First-principles data

* thortveitite-type Mn2As2O7, ferromagnetic: HSE06 maximum site-projected spin moment 4.609 μ_B
* Cu2CrGaO4 (P-3m1, No. 164), spiral magnetic structure, 120° turn angle: BLYP maximum site-projected spin moment 2.332 μ_B, energy relative to the ferromagnetically initialized state -31.75 meV per Cr atom
* VWO4 (Pmn21): HISS (remark: doubtful: it relaxed to a cell whose proportions differ from the given one's by over 8%) maximum site-projected spin moment 1.628 μ_B
* ReTe2Cl12 (P-1, No. 2), +1.2% [001] uniaxial strain: rev-vdW-DF2 maximum site-projected spin moment 2.190 μ_B, ΔE vs. the undeformed cell 0.070 meV/atom, σ_uniaxial (tensile > 0) 0.226 GPa
* GdAlH6 (R-3m, No. 166), in the unit cell of PrAlH6: PBEsol+SOC maximum site-projected spin moment 6.724 μ_B, maximum absolute site-resolved orbital moment m_orb 0.031 μ_B
* CuV2O6 (P-1, No. 2), biaxially strained by -2.4% in the (001) plane: mBJ maximum site-projected spin moment 0.796 μ_B; vs experiment: unstrained CuV2O6 (triclinic, P-1): ordered moment = 0.7 μB (for Cu, 0 K, powder neutron diffraction with NMR extrapolation)
* Fe2Mg2OTe3 (P-4m2, No. 115), AFM ↑↓↑↓: LDA+U maximum site-projected spin moment 3.280 μ_B
* GdAgO2 (P63/mmc): GGA-PBEsol maximum site-projected spin moment 6.763 μ_B